Calculated properties

| compound | space group | functional | remark | highest zone-center phonon [cm⁻¹] | experimental value |
|---|---|---|---|---|---|
| anatase-type TaNO | - | PBEsol | without LO-TO splitting | 780 | TaNO (P21/c): highest zone-centre phonon 835 cm⁻¹ (powder, Raman at ambient conditions) |
| magnesium sulphate | No. 141 | r2SCAN | without LO-TO splitting | 1147 | MgSO4 (Pnma): highest zone-centre phonon 1256 cm⁻¹ (powder, Raman spectroscopy) |